First-principles data

Si2Ge3C (space group Cm) | LDA | density of states within about 0.2 eV of the Fermi energy 0.077 states/eV per atom
PtSn₂Te₆ (space group P3̄m1) | LDA (remark: doubtful) | density of states within about 0.2 eV of the Fermi energy 0.580 states/eV per atom
Al₄Cu₅W (space group P4/mmm), keeping the WRu₅Al₄ lattice | HSE06 | density of states within about 0.2 eV of the Fermi energy 0.215 states/eV per atom
MoSi2-type ZnTi₂ | r2SCAN | density of states within about 0.2 eV of the Fermi energy 0.840 states/eV per atom | average band velocity magnitude at E_F 3.050 10⁵ m/s | ħω_p (directional average) 3.875 eV | ħω_p,ab 4.053 eV | bare c-axis plasma frequency ω_p,c 3.492 eV | ρ × λ (directional average) 11.04 10⁻¹⁶ Ω m²
ZnSrO₂ (space group P4/mmm) | AM05 | density of states within about 0.2 eV of the Fermi energy 0.081 states/eV per atom
TiMg₂GeSe₆ (space group R3) | vdW-DF-cx | density of states within about 0.2 eV of the Fermi energy 0.169 states/eV per atom
CdAu2Sn (space group Pm) | HSE06 | density of states within about 0.2 eV of the Fermi energy 0.288 states/eV per atom | average band velocity magnitude at E_F 10.11 10⁵ m/s
InLi₂Ca (space group Fm3̄m), keeping the CaAu₂In lattice | r²SCAN-L | density of states within about 0.2 eV of the Fermi energy 0.643 states/eV per atom | average band velocity magnitude at E_F 4.182 10⁵ m/s
Cu3Au-type Pt₃Cr, +1.5% isotropic strain within the (001) plane | BEEF-vdW | density of states within about 0.2 eV of the Fermi energy 1.396 states/eV per atom | average band velocity magnitude at E_F 2.698 10⁵ m/s | spin polarization near E_F 53.60 % | maximum local spin moment 2.939 μB | total energy per atom referenced to zero strain 4.995 meV atom⁻¹ | mean in-plane stress σ_∥ (positive = tensile) 3.331 GPa [experiment: unstrained Pt3Cr (Pm-3m): ordered moment = 2.88 μB (for Cr, polarized neutron diffraction)]
AlAg₂Y (space group P6₃/mmc), keeping the YPd₂Al lattice | r2SCAN | density of states within about 0.2 eV of the Fermi energy 0.552 states/eV per atom
Nb₂SrSi₂C (space group P4/mmm) | LAK | density of states within about 0.2 eV of the Fermi energy 0.402 states/eV per atom
CuNiLaCa (space group Amm2), -4.5% uniaxial deformation along [001], cell otherwise fixed | PBEsol | density of states within about 0.2 eV of the Fermi energy 0.723 states/eV per atom | average band velocity magnitude at E_F 3.625 10⁵ m/s | total energy per atom referenced to zero strain 10.28 meV atom⁻¹ | uniaxial stress σ (positive in tension) -3.498 GPa
NiRuMoW (space group Pmmm) | WC | density of states within about 0.2 eV of the Fermi energy 0.596 states/eV per atom | average band velocity magnitude at E_F 4.938 10⁵ m/s
SnVS₃Se (space group P3m1), keeping the VPtS₃Se lattice | rVV10+SOC | density of states within about 0.2 eV of the Fermi energy 0.306 states/eV per atom | maximum local spin moment 1.150 μB | maximum on-site orbital magnetic moment (absolute value) 0.013 μB
InCr₂B₂ (space group Cmmm), +3% uniaxial deformation along [010] | HSE06 | density of states within about 0.2 eV of the Fermi energy 0.501 states/eV per atom | total energy per atom referenced to zero strain 6.046 meV atom⁻¹ | uniaxial stress σ (positive in tension) 5.913 GPa
Fe₃SnGe₂ (space group P6/mmm) | HISS | density of states within about 0.2 eV of the Fermi energy 0.261 states/eV per atom | spin polarization near E_F 5.30 % | maximum local spin moment 2.959 μB
D022 Al₃Nb, -2.4% isotropic strain within the (110) plane | LDA | density of states within about 0.2 eV of the Fermi energy 0.151 states/eV per atom | average band velocity magnitude at E_F 2.923 10⁵ m/s | total energy per atom referenced to zero strain 21.11 meV atom⁻¹ | mean in-plane stress σ_∥ (positive = tensile) -9.498 GPa
IrNi2MgB (space group P4/mmm), on the lattice of IrNi2InB | OFR2 | density of states within about 0.2 eV of the Fermi energy 0.245 states/eV per atom | maximum local spin moment 0.001 μB
Zn₄Au₃Pd (space group P4/mmm) | N12 | density of states within about 0.2 eV of the Fermi energy 0.276 states/eV per atom
SnIn₂AgAu₂ (space group P4̄m2), -2.25% isotropic strain within the (001) plane | rMS-RPBEl | density of states within about 0.2 eV of the Fermi energy 0.342 states/eV per atom | mean in-plane stress σ_∥ (positive = tensile) -1.061 GPa
W₃Ti₃Ge₂Si (space group P6̄2m) | SCAN | density of states within about 0.2 eV of the Fermi energy 0.739 states/eV per atom
AlCuNiZr (space group F4̄3m) | PBEsol | density of states within about 0.2 eV of the Fermi energy 0.447 states/eV per atom | average band velocity magnitude at E_F 3.768 10⁵ m/s | Voigt–Reuss–Hill shear modulus 51.73 GPa | Young's modulus E in the Hill approximation 139.7 GPa | c11 206.7 GPa | c12 129.2 GPa
CoMn₂Si (space group F4̄3m), keeping the Mn₂RuSi lattice | PBEsol (remark: doubtful) | density of states within about 0.2 eV of the Fermi energy 0.791 states/eV per atom | average band velocity magnitude at E_F 1.317 10⁵ m/s | spin polarization near E_F 98.23 % | maximum local spin moment 2.731 μB
AlCuRu₂ (space group Pmmm), keeping the Pt₂CuAl lattice | LAK | density of states within about 0.2 eV of the Fermi energy 1.400 states/eV per atom | average band velocity magnitude at E_F 3.006 10⁵ m/s
VC₂ (space group P6/mmm), keeping the VB₂ lattice | LDA | density of states within about 0.2 eV of the Fermi energy 0.672 states/eV per atom | average band velocity magnitude at E_F 5.346 10⁵ m/s | maximum local spin moment 0.000 μB
Zn₂AgLi (space group Fm3̄m) | PBEsol | density of states within about 0.2 eV of the Fermi energy 0.255 states/eV per atom | average band velocity magnitude at E_F 12.53 10⁵ m/s | ħω_p (directional average) 8.622 eV | ρ × λ (directional average) 8.488 10⁻¹⁶ Ω m²
PbGe₉ (space group I4̄m2) | HSE06 | density of states within about 0.2 eV of the Fermi energy 0.013 states/eV per atom
CuRuHf₂ (space group Fm3̄m) | WC | density of states within about 0.2 eV of the Fermi energy 0.749 states/eV per atom | average band velocity magnitude at E_F 3.760 10⁵ m/s
WP2 (space group Cmc21), -1% biaxial strain in the (001) plane | PBEsol | density of states within about 0.2 eV of the Fermi energy 0.172 states/eV per atom | total energy per atom referenced to zero strain 3.801 meV atom⁻¹ | mean in-plane stress σ_∥ (positive = tensile) -4.306 GPa
NbZrGeS₆ (space group P3m1) | rVV10 | density of states within about 0.2 eV of the Fermi energy 0.313 states/eV per atom | Voigt–Reuss–Hill shear modulus 25.31 GPa | Young's modulus E in the Hill approximation 63.30 GPa | c11 133.6 GPa | c12 37.38 GPa | c13 12.98 GPa
VBaN₂ (space group P4/nmm) | HISS | density of states within about 0.2 eV of the Fermi energy 0.512 states/eV per atom
Ga₂Au₃Ba (space group P6/mmm) | LDA | density of states within about 0.2 eV of the Fermi energy 0.428 states/eV per atom